Simulation summary

SOGGA gives ReTa₂S₃Se₃ in Cm a near-Fermi-level density of states (DOS, window half-width ≈ 0.2 eV) of 0.366 states/eV per atom. PET-OMAD-S+D3(BJ) (machine-learned potential) predicts that Zn₄Cd₂S₂TeSe₃ in Cm (-2% uniaxial strain along [001]) has a volume per atom of 23.1 Å³/atom. DFT-HSE06 predicts that NaBrF₆ in R3̄m has a lowest zone-center optical phonon frequency (negative if imaginary) of -84.14 cm-1. DFT-r2SCAN predicts that Au7Cu2In2 in Immm (+3% biaxial strain in the (001) plane) has an a-axis lattice constant of 3.873 Å, a unit-cell parameter b of 8.365 Å, a unit-cell edge length c of 12.38 Å, a mass density of 14.37 g/cm^3, a mean nearest-neighbor separation of 2.790 Å and a minimum first-shell distance around In of 2.815 Å. PET-MAD-S 1.6 (machine-learned potential) gives Ga2B2P3Sb in R3m a bulk elastic modulus of 102 GPa. DFT-r2SCAN gives P₄Te₃ in R3̄m a C33 of 13.30 GPa, a C44 of 27.10 GPa, a Poisson's ratio (Voigt–Reuss–Hill average) of 0.243, a polycrystalline longitudinal sound velocity of 3.143 km s⁻¹, a transverse elastic wave velocity in the polycrystal of 1.830 km s⁻¹ and a Debye temperature Θ_D from the average sound velocity of 211.2 K. DD-r²SCANH gives Si₂H₆O₂S in Cmcm a calculated band gap of 6.66 eV. DFT (LDA) gives L10 CuAu a near-Fermi-level density of states (DOS, window half-width ≈ 0.2 eV) of 0.279 states/eV per atom and an average v_F of 9.596 10⁵ m/s. DFT-r2SCAN predicts that Cu₃SbS₄ in P4̄3m has a near-Fermi-level density of states (DOS, window half-width ≈ 0.2 eV) of 0.170 states/eV per atom. AM05 gives GeHfO3 in Pm-3m a median energy of optical excitations of 4.528 eV. DFT-HSE06 gives CaCoNi3O8 in R-3m a total magnetic moment per atom of 0.08 μB per atom. PET-OMat-S (machine-learned potential) predicts that Hg2GeSiP4 in I-4 has a ΔE_f of -0.02 eV atom⁻¹. DFT-HSE06 predicts that GaAg₂AsSe₄ in I4̄ has a ΔE_f of -0.26 eV atom⁻¹. MGGAC predicts that Ga4AlBN6 in P3m1 has an electron effective mass m* of 0.25 m0. DFT-PBEsol predicts that SrBaLiO₆At in F4̄3m has a Poisson's ratio (Voigt–Reuss–Hill average) of 0.258, a polycrystalline longitudinal sound velocity of 4.785 km s⁻¹, a transverse elastic wave velocity in the polycrystal of 2.733 km s⁻¹ and a Debye temperature Θ_D from the average sound velocity of 378.8 K. DFT-r2SCAN predicts that HgF₂ in Pnma has a volume per atom of 13.1 Å³/atom. Measurements on HgF2 (Fm-3m) find a volume of 14.17 Å³/atom (diffraction). DFT-r2SCAN predicts that Be₂Mg₂CsAs₃ in Pmmm has a ΔE_f of -0.51 eV atom⁻¹. HSE06+D3(BJ) predicts that C₈H₁₈N₂Te₄ in C2/m (-0.75% biaxial strain in the (100) plane) has a calculated direct band gap of 1.772 eV and a hole conductivity effective mass (directional harmonic mean) of 0.977 m0. vdW-DF2 predicts that C₁₀H₆Br₂N₂O₄ in P1̄ (at 2 GPa) has a calculated direct band gap of 1.339 eV. DFT-r2SCAN gives Ru₉Hf₂Sc in R3̄m a mass density of 11.30 g/cm^3, a mean nearest-neighbor separation of 2.609 Å, an a-axis lattice constant of 5.071 Å, a unit-cell edge length c of 25.96 Å and an average first-shell bond length around the Ru site of 2.590 Å. DFT-r2SCAN predicts that Fe₃B in Pnma (+2% biaxial strain in the (010) plane) (remark: doubtful) has a volume per atom of 10.2 Å³/atom. DFT-PBEsol gives Pt4Si5 in I4/mmm a near-Fermi-level density of states (DOS, window half-width ≈ 0.2 eV) of 0.499 states/eV per atom. DFT-HSE06 predicts that ordered Ba₀.₇₅Ca₀.₂₅Te in P4/mmm has a ΔE_f of -1.95 eV atom⁻¹. GFN1-xTB (tight binding) predicts that Si₆C₅Sn in P3m1 (at 0.5 GPa) has a volume per atom of 13.6 Å³/atom. DFT-PBEsol predicts that Co₄VSi₅ in P3m1 has a near-Fermi-level density of states (DOS, window half-width ≈ 0.2 eV) of 0.559 states/eV per atom. vdW-DF predicts that Pb₃Cd₂S₃Se₂ in R3̄m has a calculated direct band gap of 0.978 eV. DFT-PBEsol predicts that In₃YLa₂S₆ in C2/m has an electron effective mass m* of 0.74 m0. DFT-r2SCAN predicts that AlScMgTe₄ in I4̄ (-0.5% uniaxial strain along [110]) (remark: doubtful) has a hole conductivity effective mass (directional harmonic mean) of 0.979 m0. DFT-r2SCAN gives LaSr₂O₃F in P4/nmm a volume per atom of 19.3 Å³/atom. r²SCAN-L gives Fe₄La₂AsPN₂ in Amm2 (no spin) a near-Fermi-level density of states (DOS, window half-width ≈ 0.4 eV) of 0.771 states/eV per atom. PBEsol+DMFT gives Sn₃Ni₂ in P3̄m1 a maximum long-time d-shell magnetic moment in the paramagnetic phase of 0.056 μB, an instantaneous d-shell moment (maximum over sites) of 0.947 μB and a mass enhancement m*/m of 1.174. DFT-PBEsol predicts that Mo₅W₂Ta in P4/mmm has a volume per atom of 15.6 Å³/atom.